1. A15 Mo$_3$Ge: DFT (r2SCAN) logarithmic mean energy of the phonons that couple in r2SCAN 22.7 meV, London penetration depth without defects in r2SCAN 41 nm, coherence length without defects in r2SCAN 480 nm, spread of the superconducting gap over the Fermi surface in r2SCAN 37 %, product of λ and the phonons' mean square energy in r2SCAN 273 meV²
2. rhombohedral (S$_8$)$_3$(AsI$_3$) (No. 160): hybrid DFT (HSE06) computed band gap 2.87 eV [experiment: band gap = 2.31 eV]
3. Bi2NiO6 (P42/mnm): r2SCANh band gap by r2SCANh 0.41 eV, excess of the least direct gap over the band gap by r2SCANh 0.00 eV
4. tetragonal In$_3$AlP$_4$ (No. 121): GW (G₀W₀@HSE06) computed band gap 2.29 eV [experiment: In3AlP4 (alloy, P63mc): band gap = 2.05 eV (nanostructure, 300 K, cathodoluminescence)]
5. TaRu7 (P-6m2), (20-21) surface: DFT (r2SCAN) surface energy 2.96 J/m²
6. rhombohedral SbSiTe3 (R-3): r2SCAN+D4 volume 32.8 Å³ per atom
7. cubic PdIn$_2$ (No. 225): DFT (r2SCAN) volume 21.8 Å³ per atom
8. tetragonal Mg$_2$Ru$_2$O$_7$ (No. 98), u: 5.0, double counting: following, bands: pbesol, kelvin: 600: PBEsol+DMFT at 600 K with U = 5 eV, paramagnetic paramagnet's gap by DMFT 0.0 eV, paramagnet's largest lasting local moment along one axis by DMFT 0.86 μB, largest instantaneous local moment along one axis by DMFT 1.89 μB
9. Rb2AlH5 (P4/mmm): DFT (r2SCAN) mean energy to give off all its H2 0.99 eV per molecule, mass that it can give off as H2 2.48 %
10. Pd7Ga (Fm-3m), (110) surface: DFT (r2SCAN) surface energy 1.69 J/m²
11. tetragonal In$_2$TeS$_4$ (No. 87): hybrid DFT (HSE06) computed band gap 2.40 eV
12. cubic Zr$_2$MoIn (No. 225): DFT (r2SCAN) (remark: the crystal is unstable) energy given off on taking up H2 3.41 eV per molecule
13. monoclinic ScV$_2$O$_6$ (No. 8): r2SCAN+U+rVV10 computed least direct gap 0.70 eV
14. orthorhombic tungsten(V) oxide (No. 65): DFT (r2SCAN) net magnetic moment 0.00 μB per atom
15. orthorhombic La$_3$SnSi (No. 65): DFT (r2SCAN) shear modulus 30 GPa, Young's modulus 75 GPa
16. rhombohedral Zr$_3$TaSe$_8$ (No. 166): r2SCAN+rVV10 shear modulus 20 GPa, Young's modulus 50 GPa
17. AgCdAlTe3 (Cc), (101) surface: r2SCAN+rVV10 surface energy 0.43 J/m²
18. orthorhombic Rh$_6$CuGa$_5$ (No. 65): DFT (r2SCAN) net magnetic moment 0.00 μB per atom
19. cubic ZrFe$_4$Al (No. 216): PBEsol+DMFT at 600 K with a fixed double counting magnetic ions' share of the states at the poorer edge of the gap by DMFT, taken as 0 if there is no gap or a wide band sets it 0.00 %, mean lasting moment of the Fe atoms by DMFT 1.10 μB
20. CaGaN (P4/nmm): DFT (r2SCAN) shear modulus 57 GPa, Young's modulus 139 GPa
21. orthorhombic Sr$_2$CdAs$_2$ (No. 36): HSE06, with r2SCAN's spin-orbit correction computed band gap in the cell 1.35 eV
22. tetragonal HfVSi (No. 139), ISPIN = 1: DFT (r2SCAN) bulk modulus 171 GPa
23. ZnCN2 (I-42d): DFT (r2SCAN) mean linear thermal expansion at 300 K in the full quasi-harmonic approximation by r2SCAN 1.0 10⁻⁶/K, share of the positive part of the expansion at 300 K that modes with a negative Grüneisen parameter cancel, by r2SCAN 77 %, lowest thermal expansion in any direction at 300 K by r2SCAN -5.6 10⁻⁶/K, highest thermal expansion in any direction at 300 K by r2SCAN 4.3 10⁻⁶/K
24. Ag2SiS3 (P21/c): r2SCAN+rVV10 mass that the first step gives off as S 9.4 %
25. orthorhombic LaMn$_4$Si$_2$ (No. 65): r2SCAN, Reuss's bound at 300 K Reuss bulk modulus at 300 K by r2SCAN 75.5 GPa
26. zinc blende ZnS, (1 1 0) face: r2SCAN+rVV10 surface energy 0.69 J/m²
27. Cu8Ag (Immm): DFT (r2SCAN) density 9.37 g/cm³, energy above competing phases 45 meV/atom, cohesive energy 3.74 eV/atom, states at Fermi level 0.28 per eV per atom
28. orthorhombic TiFe$_{14}$Al (No. 65): DFT (r2SCAN) formation energy -0.08 eV per atom
29. monoclinic Fe$_4$Ti$_2$O$_9$ (No. 9): DFT (r2SCAN) net magnetic moment 0.00 μB per atom
30. Sb2O3 (Fd-3m): hybrid DFT (HSE06) computed band gap 4.14 eV [experiment: band gap = 4.2 eV (senarmontite)]
31. LiNiSn (Pnma): DFT (r2SCAN) formation energy -0.29 eV per atom
32. L11 NiCu: DFT-PBEsol volume 10.8 Å³ per atom